DFT results

## tetragonal ordered Mg0.5Zn0.5O in I41/amd
hybrid DFT (HSE06) results
theoretical smallest direct gap: 4.88 eV
volumetric mass density: 5.31 g/cm^3
energy above the convex hull of competing phases: 61 meV/atom
measured: Mg0.5Zn0.5O (alloy, P63mc): band gap = 4.5 eV (film)

## triclinic Cu2Ti5O11 in P-1
r²SCANh results
theoretical smallest direct gap: 2.08 eV
volumetric mass density: 3.89 g/cm^3
energy above the convex hull of competing phases: 59 meV/atom

## orthorhombic KB3CN2 in Amm2
hybrid DFT (HSE06) results
theoretical smallest direct gap: 1.36 eV

## AgBeGaTe3 in Cc
hybrid DFT (HSE06) results
theoretical smallest direct gap: 1.40 eV
theoretical band gap including spin-orbit coupling: 1.20 eV

## trigonal Li2TeCl6 in P-31m
hybrid DFT (HSE06) results
theoretical smallest direct gap: 3.42 eV

## NaAgP6O16 in P1
hybrid DFT (HSE06) results
theoretical smallest direct gap: 5.04 eV
theoretical band gap including spin-orbit coupling: 4.76 eV

## orthorhombic Na3O(OH) in Pnma
hybrid DFT (HSE06) results
theoretical smallest direct gap: 3.06 eV

## orthorhombic Ca3Ga4O9 in Cmm2
hybrid DFT (HSE06) results
theoretical smallest direct gap: 4.44 eV
theoretical band gap including spin-orbit coupling: 4.44 eV
volumetric mass density: 4.20 g/cm^3
energy above the convex hull of competing phases: -2 meV/atom

## rhombohedral RbGdO2 in R-3m
hybrid DFT (HSE06) results
theoretical smallest direct gap: 5.01 eV
theoretical band gap including spin-orbit coupling: 4.93 eV

## orthorhombic Cs2SiP2 in Ibam
hybrid DFT (HSE06) results
theoretical smallest direct gap: 2.36 eV

## monoclinic CsAgTe in C2/m
hybrid DFT (HSE06) results
theoretical smallest direct gap: 1.65 eV

## rhombohedral Na2Sr7O8 in R-3m
hybrid DFT (HSE06) results
theoretical smallest direct gap: 4.91 eV

## skutterudite Co2Ge3S3 in R-3
hybrid DFT (HSE06) results
theoretical smallest direct gap: 1.39 eV
theoretical band gap including spin-orbit coupling: 1.19 eV

## α-germanium monosulfide
DFT (r2SCAN) results
theoretical smallest direct gap: 0.41 eV
measured: smallest direct gap = 1.7 eV (single crystal, 20 K, photoreflectance)

## YSF in P213
hybrid DFT (HSE06) results
theoretical smallest direct gap: 5.34 eV

## monoclinic AgTaMoS4 in P2/m
hybrid DFT (HSE06) results
theoretical smallest direct gap: 0.82 eV

## Na3GaO3 in C2/m
DFT (r2SCAN) results
theoretical smallest direct gap: 3.20 eV

## monoclinic Bi3MoO6Cl3 in P21/m
hybrid DFT (HSE06) results
theoretical smallest direct gap: 3.35 eV
theoretical band gap including spin-orbit coupling: 1.94 eV

## monoclinic KTlGa2S4 in C2/c
hybrid DFT (HSE06) results
theoretical smallest direct gap: 3.20 eV
theoretical band gap including spin-orbit coupling: 3.05 eV

## monoclinic CuGaAl2S5 in C2
hybrid DFT (HSE06) results
theoretical smallest direct gap: 2.98 eV
theoretical band gap including spin-orbit coupling: 2.98 eV

## tetragonal lanthanum copper oxytelluride in P4/nmm
hybrid DFT (HSE06) results
theoretical smallest direct gap: 2.21 eV
measured: band gap = 2.4 eV (powder, optical measurement)

## rhombohedral Mg2CoAl3O8 in R-3m
hybrid DFT (HSE06) results
theoretical smallest direct gap: 4.70 eV

## orthorhombic ordered Mg0.75Cd0.25Te in Pmn21
HSE06+D3 results
theoretical smallest direct gap: 3.05 eV
theoretical band gap including spin-orbit coupling: 2.76 eV
volumetric mass density: 4.46 g/cm^3
energy above the convex hull of competing phases: 54 meV/atom
measured: Mg0.75Cd0.25Te (alloy, F-43m): band gap = 2.8 eV (film)

## ZrTeO5 in P21/c
hybrid DFT (HSE06) results
theoretical smallest direct gap: 4.23 eV

## tetragonal CuAl3PN5 in P-421m
DFT (r2SCAN) results
theoretical smallest direct gap: 2.22 eV

## tetragonal Cs3TlCl4 in P4/mmm
r²SCAN+rVV10 results
theoretical smallest direct gap: 4.73 eV

## hexagonal yttrium indium oxide in P63cm
hybrid DFT (HSE06) results
theoretical smallest direct gap: 3.87 eV

## tetragonal ordered Sn0.125Ge0.75Si0.125 in I-42m
hybrid DFT (HSE06) results
theoretical smallest direct gap: 0.66 eV
theoretical band gap including spin-orbit coupling: 0.40 eV
volumetric mass density: 5.07 g/cm^3
energy above the convex hull of competing phases: 29 meV/atom

## Cu2MgSiSe3S in Cm
hybrid DFT (HSE06) results
theoretical smallest direct gap: 2.22 eV

## orthorhombic Na2ZnSe2 in Ibam
hybrid DFT (HSE06) results
theoretical smallest direct gap: 2.94 eV
theoretical band gap including spin-orbit coupling: 2.81 eV
measured: band gap = 2.9 eV (powder, diffuse reflectance)

## monoclinic (H3O)Ti2O3(HF)F3·2H2O in P21
hybrid DFT (HSE06) results
theoretical smallest direct gap: 3.82 eV

## wurtzite aluminum arsenide in P63mc
hybrid DFT (HSE06) results
theoretical smallest direct gap: 2.50 eV
theoretical band gap including spin-orbit coupling: 2.29 eV
volumetric mass density: 3.69 g/cm^3
energy above the convex hull of competing phases: 6 meV/atom
measured: AlAs (F-43m): band gap = 2.16 eV, density = 3.79 g/cm³ (298 K); AlAs (phase not stated): smallest direct gap = 3.1 eV (2 K)